DFT results

Within r2SCAN, Ba2Co3N2 (space group Cmce) is found to have a maximum sphere-projected spin moment of 1.70 μ_B and an energy of the lowest competing magnetic order relative to the lowest altermagnetic order of -1.8 meV per magnetic atom.
Within r2SCAN+U+rVV10, C4H12N2O10P2V2 (space group P21/c) is found to have a maximum sphere-projected spin moment of 0.71 μ_B and an energy of the lowest competing magnetic order relative to the lowest altermagnetic order of 0.0 meV per magnetic atom.
Ca2CoIrO6 (space group P21/c) was studied in r2SCAN+U, where its maximum sphere-projected spin moment equals 2.60 μ_B and its energy of the lowest competing magnetic order relative to the lowest altermagnetic order equals -21 meV per magnetic atom.
LaMnAl11 (space group C2/m) was studied in r2SCAN, where its maximum sphere-projected spin moment equals 2.76 μ_B.
Within r2SCAN+U, Sr3Ni2O6 (space group I4/mmm) is found to have a maximum sphere-projected spin moment of 1.14 μ_B.
Mn2Si (space group I4/mmm) was studied in r2SCAN, where its maximum sphere-projected spin moment equals 2.70 μ_B.
Within r2SCAN, MnCoIr2 (space group I-4m2) is found to have a maximum sphere-projected spin moment of 3.43 μ_B.
Within r2SCAN, CaCoIrP2 (space group I-4m2) is found to have a maximum sphere-projected spin moment of 1.14 μ_B.
TiCl3 (space group C2/c) was studied in r2SCAN+U+rVV10, where its maximum sphere-projected spin moment equals 0.83 μ_B.
Mg2Co3Ga4 (space group Fmmm) was studied in r2SCAN, where its maximum sphere-projected spin moment equals 1.67 μ_B.
Within r2SCAN, ScCrSi (space group Pnma) is found to have a maximum sphere-projected spin moment of 3.09 μ_B and an energy of the lowest competing magnetic order relative to the lowest altermagnetic order of -340 meV per magnetic atom.
HgV2Te4 (space group C2/m) was studied in r2SCAN+rVV10, where its maximum sphere-projected spin moment equals 1.95 μ_B.
CrRh4Zn3 (space group Pmmm) was studied in r2SCAN, where its maximum sphere-projected spin moment equals 2.73 μ_B.
Within r2SCAN, HfTi4In3 (space group P4/mmm) is found to have a maximum sphere-projected spin moment of 0.78 μ_B.
Within r2SCAN+U, CoCrF5 (space group Immm) is found to have a maximum sphere-projected spin moment of 2.59 μ_B.
Within r2SCAN, CeCuGa3 (space group I4mm) is found to have a maximum sphere-projected spin moment of 0.95 μ_B.
Within r2SCAN, Sc2MnCo5B2 (space group P4/mbm) is found to have a maximum sphere-projected spin moment of 3.40 μ_B, a mean spin-splitting energy over the uppermost 1 eV of the occupied bands of 0.014 eV, an avg. spin splitting (CBM to CBM + 1 eV) of 0.033 eV and an energy of the lowest competing magnetic order relative to the lowest altermagnetic order of 0.9 meV per magnetic atom.
KLiMnO2 (space group C2/m) was studied in r2SCAN+U, where its maximum sphere-projected spin moment equals 3.90 μ_B.
Y5Ir2O12 (space group C2/m) was studied in r2SCAN, where its maximum sphere-projected spin moment equals 0.62 μ_B.
Within r2SCAN+U, MgMnIrO6 (space group P-31c) is found to have a maximum sphere-projected spin moment of 2.62 μ_B and an energy of the lowest competing magnetic order relative to the lowest altermagnetic order of -22 meV per magnetic atom.
RbIrF5 (space group C2/c) was studied in r2SCAN, where its maximum sphere-projected spin moment equals 0.50 μ_B and its energy of the lowest competing magnetic order relative to the lowest altermagnetic order equals -0.6 meV per magnetic atom.
Within r2SCAN, Nb3Mn8Ru (space group P3m1) is found to have a maximum sphere-projected spin moment of 3.05 μ_B.
AgPt(SO4)2 (space group C2/m) was studied in r2SCAN, where its maximum sphere-projected spin moment equals 0.54 μ_B.
Within r2SCAN, Ag2MnSnS4 (space group I-42m) is found to have a maximum sphere-projected spin moment of 4.20 μ_B.
CsZnZrTe3 (space group P21/m) was studied in r2SCAN+rVV10, where its maximum sphere-projected spin moment equals 0.58 μ_B.
V2RhPd5 (space group Pbam) was studied in r2SCAN, where its maximum sphere-projected spin moment equals 1.62 μ_B and its energy of the lowest competing magnetic order relative to the lowest altermagnetic order equals -25 meV per magnetic atom.
Within r2SCAN+U+rVV10, Co(PF6)2 (space group P-1) is found to have a maximum sphere-projected spin moment of 2.67 μ_B.
Within r2SCAN, CrHfN (space group P4/nmm) is found to have a maximum sphere-projected spin moment of 1.87 μ_B.
Within r2SCAN, CrGe (space group P213) is found to have a maximum sphere-projected spin moment of 2.66 μ_B, a mean spin-splitting energy over the uppermost 1 eV of the occupied bands of 0.056 eV, an avg. spin splitting (CBM to CBM + 1 eV) of 0.073 eV, a max. current spin polarization P_max of 19 % and an energy of the lowest competing magnetic order relative to the lowest altermagnetic order of 5.0 meV per magnetic atom.
Ti6Pd5Sn (space group Immm) was studied in r2SCAN, where its maximum sphere-projected spin moment equals 0.71 μ_B and its energy of the lowest competing magnetic order relative to the lowest altermagnetic order equals -19 meV per magnetic atom.
Within r2SCAN, NbV2Al2 (space group C2/m) is found to have a maximum sphere-projected spin moment of 0.63 μ_B.
Within r2SCAN, Ruddlesden–Popper Sr3Ir2O7 (space group I4/mmm) is found to have a maximum sphere-projected spin moment of 0.43 μ_B. As measured, Sr3Ir2O7 (Ccce) has an ordered moment of 0.36 μB (for Ir).